DFT results

HSE06 hybrid DFT gives Mg2Cd4Se5S (space group P1, triclinic) a calculated band gap Eg of 2.2 eV.

r2SCAN meta-GGA predicts that Nb4SiC3 (space group P63/mmc, hexagonal) has a density of states within about 0.4 eV of the Fermi energy of 0.428 states/eV per atom.

PET-OMat-S (machine-learned potential) gives LiLaPd (space group P-62m, hexagonal) a frequency of the lowest Γ-point optical mode (negative values denote imaginary frequencies) of 63.21 cm⁻¹.

DFT (PBEsol) predicts that Zr4Pt7Ge6 (space group Im-3m) (at 10 GPa) has a density of states within about 0.4 eV of the Fermi energy of 0.711 states/eV per atom.

r2SCAN meta-GGA predicts that NaAg2GeSi (space group I4mm, tetragonal) has an atomic volume of 20 Å³ per atom.

r2SCAN meta-GGA predicts that Na2ZnBr4 (space group Cmmm, orthorhombic) has an atomic volume of 28 Å³ per atom. As measured, Na2ZnBr4 (Pnma) has a volume of 29.81 Å³/atom (diffraction).

MACE-MPA-0 (machine-learned potential) gives Sc2TiPd (space group P4/mmm) (on the lattice of Sc2ZrPd) a Hill-averaged shear modulus GH of 20.89 GPa, a Young's modulus (Voigt–Reuss–Hill average) of 55.86 GPa, a C11 of 86.69 GPa, a C12 of 32.12 GPa, a C13 of 52.50 GPa and a C33 of 67.45 GPa.

r2SCAN meta-GGA predicts that Pb2CdSnS4 (space group Pmm2) has an atomic volume of 25 Å³ per atom.

PET-OMat-S (machine-learned potential) predicts that CdBiP (space group C2, monoclinic) has a Hill-averaged shear modulus GH of 13.25 GPa, a Young's modulus (Voigt–Reuss–Hill average) of 34.34 GPa, a VRH Poisson's ratio of 0.296, a vL (polycrystal) of 2.608 km/s, an isotropic aggregate VS of 1.405 km/s and a Debye temperature ΘD from the average sound velocity of 151.9 K.

HSE06+D3 gives tetradymite (Bi2Te2S) (under +6.75% shear between [1-100] and [0001]) a calculated direct band gap of 0.680 eV, an E(ε) − E(0) of 4.335 meV per atom and a shearing stress of 0.492 GPa. Experimentally, unstrained Bi2Te2S (R-3m) has a band gap of 0.22 eV (polycrystal, from the Seebeck coefficient against temperature).

r2SCAN meta-GGA predicts that SnReS4 (space group P2/m, monoclinic) has a density of states within about 0.2 eV of the Fermi energy of 0.621 states/eV per atom.

PET-OMAD-S+D3(BJ) (machine-learned potential) predicts that C16H10ZnN4O2 (space group P-1, triclinic) (at a pressure of 3 GPa) (remark: without LO-TO splitting) has a maximum zone-center phonon frequency (no LO-TO splitting) of 3132 cm⁻¹.

DFT (PBEsol) predicts that BaRuF6 (space group R-3m, rhombohedral) has a maximum site-projected spin moment of 1.512 μB.

Stillinger-Weber (force field) predicts that HgCdSeTe (space group P3m1, trigonal) has a C44 of 17.81 GPa, a VRH Poisson's ratio of 0.315, a vL (polycrystal) of 3.234 km/s, an isotropic aggregate VS of 1.680 km/s and a Debye temperature ΘD from the average sound velocity of 178.5 K.

PBEsol+DMFT gives TaCo5 (space group P-62m, hexagonal) a largest persistent d-electron local moment in the paramagnet of 0.425 μB, a largest instantaneous d-shell moment m_inst of 1.525 μB and a quasiparticle mass enhancement of 1.731.

WC predicts that LaLuP2 (space group P4/mmm) (P2/m order with 67% unlike pairs) has a density of states within about 0.4 eV of the Fermi energy of 0.161 states/eV per atom.

r2SCAN meta-GGA gives Co2Ni2GaSb (space group P-6m2, hexagonal) a density of states within about 0.2 eV of the Fermi energy of 0.882 states/eV per atom.

DFT (PBEsol) predicts that Hg2Ge2SeO (space group P21/m, monoclinic) has an atomic volume of 23 Å³ per atom.

r2SCAN meta-GGA gives Zn2LiGaSe4 (space group Amm2) a ρ of 4.740 g cm⁻³, an average nearest-neighbour interatomic distance of 2.390 angstrom, a length of lattice vector a of 3.993 angstrom, a lattice constant b of 8.092 angstrom, a c-axis lattice parameter of 11.35 angstrom and an avg. NN distance at the Li site (4 neighbors) of 2.438 angstrom.

r2SCAN meta-GGA predicts that Cd2PtSSe2 (space group P-3m1, trigonal) has an atomic volume of 21 Å³ per atom.

DFT-LDA predicts that Ca2MgRu2 (space group Immm) (remark: doubtful: it includes the strain energy of another functional's geometry) has a formation energy from the elements of 0.0 eV/atom.

DD-r2SCANH gives BiInO3 (bismuth indate) (space group Pcca, orthorhombic) a calculated band gap Eg of 3.1 eV.

OFR2 gives V5Re6Si (space group Cmmm) a density of states within about 0.4 eV of the Fermi energy of 0.464 states/eV per atom.

HSE06 hybrid DFT predicts that Zr2V4TaMoGe4 (space group I4mm, tetragonal) (lattice parameters set to Zr2Ti4TaMoGe4 values) has a density of states within about 0.4 eV of the Fermi energy of 0.361 states/eV per atom.

r2SCAN meta-GGA gives B2 yttrium monoantimonide a ρ of 6.361 g cm⁻³, an average nearest-neighbour interatomic distance of 3.293 angstrom, a length of lattice vector a of 3.803 angstrom and an avg. NN distance at the Y site (8 neighbors) of 3.293 angstrom. In experiments on YSb (cubic, Fm-3m), the density is 5.97 g/cm³.

r2SCAN meta-GGA predicts that Cu2CdSiTe4 (space group Ama2, orthorhombic) has a direction-averaged hole mass mh (harmonic mean) of 0.198 m₀.

DFT (PBEsol) gives Na4HgP2 (space group R-3m, rhombohedral) (under uniaxial strain of +1.5% in the [0001] direction, other dimensions fixed) a frequency of the lowest Γ-point optical mode (negative values denote imaginary frequencies) of 49.97 cm⁻¹.

r2SCAN meta-GGA predicts that V4Mn (space group I4/m, tetragonal) has a density of states within about 0.2 eV of the Fermi energy of 1.055 states/eV per atom, a Hill-averaged shear modulus GH of 57.21 GPa, a Young's modulus (Voigt–Reuss–Hill average) of 157.7 GPa, a C11 of 293.4 GPa, a C12 of 189.0 GPa and a C13 of 158.1 GPa.

vdW-DF-C09 predicts that NaLaCu2I6 (space group R-3, rhombohedral) (remark: doubtful: it relaxed to a cell whose proportions differ from the given one's by over 8%) has a formation energy from the elements of -1.3 eV/atom.

HSE06 hybrid DFT gives Ni5Cu (space group P-6m2, hexagonal) (+1.5% (0001) biaxial strain, out-of-plane dimension fixed) a calculated band gap Eg of 0.0 eV.

r2SCAN meta-GGA gives CuGe2P3 (space group Imm2, orthorhombic) a formation energy from the elements of -0.1 eV/atom.

r2SCAN+D3(BJ) predicts that Hf2ZrSe4Te2 (space group C2/m, monoclinic) has an atomic volume of 27 Å³ per atom.